First-principles data

* tetragonal ordered InP$_{0.5}$As$_{0.5}$ (space group P-4m2), +1.2% (001) biaxial strain: GFN1-xTB (tight binding) (remark: without LO-TO splitting) highest Γ-point phonon frequency 323 cm^-1
* rhombohedral GaInAsBi (space group R3m), lattice parameters set to GaInAsSb values: PET-OMAD-S (machine-learned potential) (remark: without LO-TO splitting) highest Γ-point phonon frequency 245 cm^-1
* orthorhombic CrCoBr$_4$ (space group Cmmm): SevenNet-l3i5 (machine-learned potential) (remark: without LO-TO splitting) highest Γ-point phonon frequency 286 cm^-1
* wurtzite boron phosphide, under biaxial strain of +1% in the (0001) plane, other dimensions fixed: GFN1-xTB (tight binding) (remark: without LO-TO splitting) highest Γ-point phonon frequency 774 cm^-1 [observed: unstrained BP (zinc blende, F-43m): highest zone-centre phonon 794 cm⁻¹ (300 K, Raman scattering)]
* wurtzite zinc telluride, under biaxial strain of +3% in the (0001) plane, other dimensions fixed: PBEsol (remark: without LO-TO splitting) highest Γ-point phonon frequency 168 cm^-1 [observed: unstrained ZnTe (F-43m): highest zone-centre phonon 176.8 cm⁻¹ (inelastic neutron scattering at room temperature)]
* monoclinic zinc metastannate (ZnSnO$_3$) (space group P2/c), -2% (001) biaxial strain: MACE-MPA-0+D3(BJ) (machine-learned potential) (remark: without LO-TO splitting) highest Γ-point phonon frequency 644 cm^-1
* HfNbCN (space group P4/mmm): rev-vdW-DF2 (remark: without LO-TO splitting) highest Γ-point phonon frequency 577 cm^-1
* ZrHf3Si4 (space group Pmm2): PET-OMat-S (machine-learned potential) (remark: without LO-TO splitting) highest Γ-point phonon frequency 346 cm^-1